Computed values

Task: estimate the r2SCAN meta-GGA result for Ti2Co2SiGe (Pmc21) (Pmc21 order with 67% unlike pairs).
Answer: density of states N(E) averaged over approximately EF ± 0.4 eV 0.709 states/eV per atom and total energy minus that of the Pmc21 configuration in which 25% of pairs are unlike -0.794 meV atom⁻¹

Task: estimate the LAK result for B2 TaRu (at 3 GPa).
Answer: V/N 16 Å³/atom
Measurements on TaRu (Pm-3m) at ambient pressure find a volume of 16.19 Å³/atom (diffraction).